Task: estimate the DFT (r2SCAN) result for trigonal RuCo (space group P3m1) (-1% biaxial strain in the (0001) plane).
Answer: DOS near E_F (about ±0.2 eV) 0.982 states/eV per atom, spin polarisation of the electronic states near the Fermi level -9.70 % and largest on-site spin moment 1.908 Bohr magnetons

Task: estimate the DFT (PBE) result for tetragonal TiSiO4 (space group I4_1md) (at 4.5 GPa).
Answer: volume 9.2 Å³/atom

Task: estimate the WC result for tetragonal Y6AlC2Pb (space group P4/mmm).
Answer: N(E_F) 0.315 states/eV per atom

Q: What does GFN1-xTB (tight binding) give for 14H-SiC (+3% biaxial strain in the (0001) plane, other dimensions held)?
A: The CBM effective mass is 0.65 mₑ.
When unstrained SiC (alpha, wurtzite, P63mc) is measured, the electron mass is 0.6 m_e (300 K).

Q: What does MACE-MPA-0 (machine-learned potential) give for Ti4NbN5 (space group R-3m)?
A: The volume is 9.8 Å³/atom.

Task: estimate the MACE-MPA-0 (machine-learned potential) result for tetragonal RuFe2Pd (space group P4/mmm) (+1.5% biaxial strain in the (100) plane, other dimensions held) (remark: not the ground state).
Answer: ΔE vs. the undeformed cell 6.230 meV atom⁻¹ and average in-plane normal stress (+ tensile, − compressive) 4.719 GPa

Task: estimate the WC result for tetragonal ZrSiO4 (space group I4_1/amd) (+1.5% uniaxial strain along [001]).
Answer: hole effective mass (harmonic mean over directions) 2.101 mₑ

Q: What does TPSS give for orthorhombic Ru3Ni (space group Immm) (remark: doubtful: it includes the strain energy of another functional's geometry)?
A: The ΔH_f is 0.33 eV/atom.

Task: estimate the r2SCAN+rVV10 result for orthorhombic BiIr2NbS8 (space group Pmn2_1) (+2% biaxial strain in the (001) plane) (remark: doubtful: the gap is so narrow that the bands may be crossed or inverted).
Answer: calculated min. direct gap 0.253 eV

Task: estimate the DFT (PBE) result for monoclinic Ti3TaSi8 (space group Cm).
Answer: DOS near E_F (about ±0.4 eV) 0.354 states/eV per atom

Task: estimate the SevenNet-0 (machine-learned potential) result for cubic Laves phase Au2Pb (+2.4% biaxial strain in the (110) plane).
Answer: ΔE vs. the undeformed cell 4.860 meV atom⁻¹ and average in-plane normal stress (+ tensile, − compressive) 1.471 GPa

Q: What does PBE+D3(BJ) give for α-TiNBr (-0.75% biaxial strain in the (001) plane) (remark: doubtful)?
A: The hole effective mass (harmonic mean over directions) is 0.319 mₑ.

Q: What does DFT-LDA give for monoclinic FeTaO4 (space group C2/m) (remark: doubtful: it includes the strain energy of another functional's geometry)?
A: The ΔH_f is -2.39 eV/atom.

Q: What does DFT (PBEsol) give for monoclinic ordered Nb0.25Ta0.75P (space group Pm) (-2.4% uniaxial strain along [100])?
A: The volume is 15.6 Å³/atom.

Task: estimate the rev-vdW-DF2 result for trigonal CoNiAsI (space group P3m1).
Answer: DOS near E_F (about ±0.2 eV) 0.870 states/eV per atom and Fermi velocity averaged over the Fermi surface 3.120 10⁵ m/s

Task: estimate the DFT (r2SCAN) result for rhombohedral TlBiS2 (space group R-3m) (at 1 GPa).
Answer: volume 26.7 Å³/atom
Experimentally, TlBiS2 (R-3m) at ambient pressure has a volume of 26.59 Å³/atom (295 K, diffraction).

Q: What does DFT (PBE) give for Cu4InGa3O8 (space group P-3m1)?
A: The volume is 12.1 Å³/atom.

Task: estimate the DFT (PBEsol) result for trigonal B5AlN6 (space group P3m1).
Answer: calculated density 3.461 g/cm3, mean nearest-neighbor separation 1.575 Å, a-axis lattice constant 2.637 Å, c 13.15 Å and mean bond length between the B site and its 4 nearest neighbours 1.598 Å

Q: What does DFT (PBE) give for monoclinic InGaO3 (space group Cm) (-1.5% biaxial strain in the (100) plane)?
A: The CBM effective mass is 0.17 mₑ.

Task: estimate the DFT (PBEsol) result for trigonal Co9Pd5 (space group P3m1).
Answer: DOS near E_F (about ±0.4 eV) 1.003 states/eV per atom, spin polarisation of the electronic states near the Fermi level -60.96 % and largest on-site spin moment 1.875 Bohr magnetons

Q: What does MACE-MPA-0 (machine-learned potential) give for monoclinic TaW5Mo2 (space group Pm)?
A: The volume is 16.2 Å³/atom.

Task: estimate the DFT (PBEsol) result for tetragonal ordered Sn0.5Si0.5C (space group P-4m2) (-0.5% biaxial strain in the (100) plane).
Answer: ΔE vs. the undeformed cell 0.879 meV atom⁻¹ and average in-plane normal stress (+ tensile, − compressive) -2.100 GPa

Task: estimate the rev-vdW-DF2 result for a sheet of GeScSbSe4 (remark: doubtful).
Answer: electron affinity χ 5.29 eV

Task: estimate the PBE+D3(BJ) result for SrZrC2I2 (space group Cm) (+1.6% biaxial strain in the (001) plane).
Answer: a-axis lattice constant 7.357 Å, b 3.919 Å, c 10.33 Å, calculated density 5.101 g/cm3, mean nearest-neighbor separation 2.281 Å and minimum first-shell distance around Zr 2.198 Å

Task: estimate the PBE+D3(BJ) result for orthorhombic Cd2SnZnO4 (space group Amm2) (at 8 GPa) (remark: doubtful).
Answer: a-axis lattice constant 4.334 Å, c 6.888 Å and maximum first-shell O–neighbour separation r_max 2.310 Å

Q: What does Stillinger-Weber (force field) give for a sheet of MoSe2?
A: The mean in-plane stiffness (2D Young's modulus) is 103.3 N/m.

Q: What does PET-MAD-S 1.6 (machine-learned potential) give for orthorhombic Al3P2As (space group C222)?
A: The longitudinal sound speed in the polycrystalline material is 6.898 km s⁻¹, the polycrystalline shear wave velocity is 3.977 km s⁻¹ and the Debye temperature from elastic wave velocities is 474.3 K.

Task: estimate the EAM (force field) result for orthorhombic Fe4CoPdNi2 (space group Amm2).
Answer: minimum optical phonon frequency ω_min at the Γ point (imaginary modes negative) 85.92 cm⁻¹

Q: What does RPBE give for monoclinic MnFe2CoNi8 (space group C2/m) (+2% uniaxial strain along [100], other dimensions held)?
A: The net spin moment is 1.32 μ_B/atom.

Q: What does PBE+D3(BJ) give for VSSe (space group P3m1) (+0.8% biaxial strain in the (0001) plane)?
A: The volume is 17.5 Å³/atom.

Task: estimate the SevenNet-l3i5 (machine-learned potential) result for L12 Co3Pt (at 10 GPa).
Answer: volume 11.6 Å³/atom

Task: estimate the PBE+SOC result for hexagonal CaY6Ag (space group P-6m2).
Answer: volume 31.0 Å³/atom